Calculated properties

| compound | space group | case | method | result | experiment |
|---|---|---|---|---|---|
| α-vanadium pentoxide | - | under biaxial strain of +3% in the (100) plane | MACE-MPA-0+D3(BJ) (machine-learned potential) | mean atomic volume 14 Å^3/atom | unstrained V2O5 (Pmmn): volume 12.91 Å³/atom (diffraction) |
| ScInN2 | R-3m | - | mTASK | CBM effective mass 0.73 m₀ | - |
| tetragonal CrRuTa$_{2}$ | P4/mmm | - | r²SCAN+SOC | density of states within about 0.2 eV of the Fermi energy 0.307 states/eV per atom | - |
| VTiSi | I4/mmm | - | MACE-MPA-0 (machine-learned potential) | softest optical mode frequency at q = 0 (negative if unstable) 144.8 cm-1 | - |
| tetragonal C$_{3}$N$_{3}$Ti$_{5}$W | P4mm | - | LDA | density of states within about 0.4 eV of the Fermi energy 0.310 states/eV per atom | - |
| Ag2CoAl3 | P4/mmm | - | MS0 | E$_{f}$ -0.3 eV/atom | - |
| rhombohedral strontium carbonate | R3m | -1% axial strain in the [1$\bar{1}$00] direction | HSE12s | calculated minimum direct band gap 6.883 eV; strain energy E$_{s}$ 0.495 meV/atom; uniaxial stress (+ tensile, − compressive) -1.221 GPa | - |
| HfIr3 | Pm-3m | - | HSE06 | mean atomic volume 15 Å^3/atom | volume 15.23 Å³/atom (diffraction) |
| tetragonal CuLaP$_{2}$ | I$\bar{4}$m2 | - | GGA-PBEsol | density of states within about 0.2 eV of the Fermi energy 0.219 states/eV per atom; Fermi-surface average of v$_{F}$ 5.043 10⁵ m/s; shear modulus (VRH average) 68.31 GPa; E$_{Hill}$ 167.4 GPa; stiffness matrix element C11 184.0 GPa; stiffness matrix element C12 82.53 GPa | - |
| monoclinic Cd$_{3}$PbSe$_{4}$ | Cm | - | LDA | m$_{h}$* (harmonic average over directions) 0.551 m₀ | - |
| monoclinic AsBa$_{4}$ISe$_{2}$ | P2/m | - | PET-MAD-S 1.6+D3(BJ) (machine-learned potential) | incompressibility 35 GPa | - |
| rhombohedral AlCa$_{2}$Ga | R3m | - | r²SCAN-L | density of states within about 0.2 eV of the Fermi energy 0.588 states/eV per atom; Fermi-surface average of v$_{F}$ 3.815 10⁵ m/s | - |
| tetragonal B$_{2}$Ti$_{2}$W | P4/mbm | - | HSE06 | density of states within about 0.2 eV of the Fermi energy 0.346 states/eV per atom | - |
| chalcopyrite copper indium telluride | - | -2% axial strain in the [100] direction | PET-OMAD-S (machine-learned potential) | mean atomic volume 30 Å^3/atom | unstrained CuInTe2 (I-42d): volume 29.33 Å³/atom (diffraction) |
| irarsite (AsIrS) | P2$_{1}$3 | - | WC | calculated minimum direct band gap 2.049 eV | - |
| tetragonal Bi$_{2}$KMg$_{2}$Na | P4mm | - | GGA-PBEsol | incompressibility 23 GPa | - |